{"compound": "rhombohedral Cd₃Zn₂S₃Se₂", "space_group": "R3m, #160", "method": "Stillinger-Weber (force field)", "Voigt–Reuss–Hill shear modulus [GPa]": 37.65, "E_Hill [GPa]": 95.15, "elastic tensor component C11 [GPa]": 120.0, "elastic tensor component C12 [GPa]": 42.16, "elastic tensor component C13 [GPa]": 38.33, "elastic tensor component C33 [GPa]": 125.9}
{"compound": "monoclinic Hf₂Ta₃", "space_group": "C2/m, #12", "experimental value": "Hf2Ta3 (alloy, Im-3m): Debye temperature = 170.9 K (calorimetric, T^3 term of low-temperature heat capacity)", "method": "PET-OMAD-S (machine-learned potential)", "Voigt–Reuss–Hill shear modulus [GPa]": 27.76, "E_Hill [GPa]": 77.74, "Poisson's ratio (Voigt–Reuss–Hill average)": 0.400, "polycrystalline longitudinal sound velocity [km/s]": 3.261, "isotropic aggregate VS [km/s]": 1.329, "θD^el [K]": 167.8}
{"compound": "rocksalt ZrN", "experimental value": "shear modulus = 159 GPa (NaCl type), Young's modulus = 340 GPa (sound velocity), C11 = 471 GPa (295 K, neutron scattering), C12 = 88 GPa (295 K, neutron scattering), C44 = 138 GPa (295 K, neutron scattering), Poisson's ratio = 0.26", "method": "MACE-MPA-0 (machine-learned potential)", "Voigt–Reuss–Hill shear modulus [GPa]": 127.1, "E_Hill [GPa]": 326.0, "elastic tensor component C11 [GPa]": 482.7, "elastic tensor component C12 [GPa]": 133.6, "elastic tensor component C44 [GPa]": 102.6, "Poisson's ratio (Voigt–Reuss–Hill average)": 0.283}
{"compound": "orthorhombic TiTaW₂", "space_group": "Cmm2, #35", "method": "EAM (force field)", "Voigt–Reuss–Hill shear modulus [GPa]": 87.04, "E_Hill [GPa]": 228.6, "Poisson's ratio (Voigt–Reuss–Hill average)": 0.313, "polycrystalline longitudinal sound velocity [km/s]": 4.655, "isotropic aggregate VS [km/s]": 2.427, "θD^el [K]": 315.9}
{"compound": "rhombohedral Cu₂SeBr", "space_group": "R3m, #160", "method": "MACE-MPA-0 (machine-learned potential)", "Voigt–Reuss–Hill shear modulus [GPa]": 11.99, "E_Hill [GPa]": 32.86, "elastic tensor component C11 [GPa]": 63.40, "elastic tensor component C12 [GPa]": 34.11, "elastic tensor component C13 [GPa]": 28.50, "elastic tensor component C33 [GPa]": 71.04}
{"compound": "hexagonal Ge₃Sn₃P₂N₆", "space_group": "P-6, #174", "method": "PET-MAD-S 1.6 (machine-learned potential)", "Voigt–Reuss–Hill shear modulus [GPa]": 40.88, "E_Hill [GPa]": 106.3, "elastic tensor component C11 [GPa]": 136.2, "elastic tensor component C12 [GPa]": 66.31, "elastic tensor component C13 [GPa]": 41.67, "elastic tensor component C33 [GPa]": 237.6}
{"compound": "rhombohedral Li₂MgAg₄Zn", "space_group": "R-3m, #166", "method": "PET-OMAD-S (machine-learned potential)", "Voigt–Reuss–Hill shear modulus [GPa]": 18.39, "E_Hill [GPa]": 50.55}
{"compound": "rhombohedral ordered Ge₀.₉Si₀.₁", "space_group": "R3m, #160", "method": "PET-OMat-S (machine-learned potential)", "Voigt–Reuss–Hill shear modulus [GPa]": 44.24, "E_Hill [GPa]": 105.7, "elastic tensor component C11 [GPa]": 123.3, "elastic tensor component C12 [GPa]": 28.98, "elastic tensor component C13 [GPa]": 21.04, "elastic tensor component C33 [GPa]": 131.2}
{"compound": "tetragonal Rh₂LiAuPb₈", "space_group": "P422, #89", "method": "PET-OMAD-S (machine-learned potential)", "Voigt–Reuss–Hill shear modulus [GPa]": 19.97, "E_Hill [GPa]": 54.40, "ω_max(Γ) of the simulation cell [cm^-1]": 310.6, "ΔH_mix relative to RhAuPb₄ (I422) and RhLiPb₄ (I422) [meV per atom]": -3.204}
{"compound": "cubic In₄P₃N", "space_group": "P-43m, #215", "method": "PBE", "Voigt–Reuss–Hill shear modulus [GPa]": 32.40, "E_Hill [GPa]": 84.06, "ΔH_mix relative to InP (F-43m) and InN (F-43m) [meV per atom]": 95.30, "Poisson's ratio (Voigt–Reuss–Hill average)": 0.297, "Vickers hardness HV from an empirical formula [GPa]": 4.893, "polycrystalline longitudinal sound velocity [km/s]": 4.740}
{"compound": "monoclinic HfNb₂Zr₂N₅", "space_group": "Cm, #8", "method": "SevenNet-0 (machine-learned potential)", "Voigt–Reuss–Hill shear modulus [GPa]": 88.48, "E_Hill [GPa]": 240.8, "ω_max(Γ) of the simulation cell [cm^-1]": 553.0, "Poisson's ratio (Voigt–Reuss–Hill average)": 0.361, "polycrystalline longitudinal sound velocity [km/s]": 6.836, "isotropic aggregate VS [km/s]": 3.188}
{"compound": "Sc3In2GaN6", "space_group": "R3", "method": "MACE-MPA-0 (machine-learned potential)", "Voigt–Reuss–Hill shear modulus [GPa]": 46.90, "E_Hill [GPa]": 124.0, "ω_max(Γ) of the simulation cell [cm^-1]": 539.2, "ΔH_mix relative to ScInN₂ (P3m1) and ScGaN₂ (P3m1) [meV per atom]": -8.116, "Poisson's ratio (Voigt–Reuss–Hill average)": 0.322, "polycrystalline longitudinal sound velocity [km/s]": 5.988}
{"compound": "orthorhombic TiNbSi₄", "space_group": "Amm2, #38", "method": "PET-MAD-S 1.6 (machine-learned potential)", "Voigt–Reuss–Hill shear modulus [GPa]": 94.18, "E_Hill [GPa]": 230.7}
{"compound": "CsRb3PbCl6", "space_group": "R-3c", "method": "PET-MAD-S 1.6+D3(BJ) (machine-learned potential)", "Voigt–Reuss–Hill shear modulus [GPa]": 7.95, "E_Hill [GPa]": 20.63, "elastic tensor component C11 [GPa]": 23.84, "elastic tensor component C12 [GPa]": 13.02, "elastic tensor component C13 [GPa]": 11.94, "elastic tensor component C33 [GPa]": 32.79}
{"compound": "ZrTiSi2", "space_group": "Pmn21", "method": "PET-MAD-S 1.6 (machine-learned potential)", "Voigt–Reuss–Hill shear modulus [GPa]": 90.73, "E_Hill [GPa]": 221.4}
{"compound": "cubic Cu₃NiAl₄", "space_group": "Im-3m, #229", "method": "MACE-MPA-0 (machine-learned potential)", "Voigt–Reuss–Hill shear modulus [GPa]": 35.06, "E_Hill [GPa]": 96.96, "ω_max(Γ) of the simulation cell [cm^-1]": 319.8, "ΔH_mix relative to NiAl (Pm-3m) and CuAl (Pm-3m) [meV per atom]": -14.89}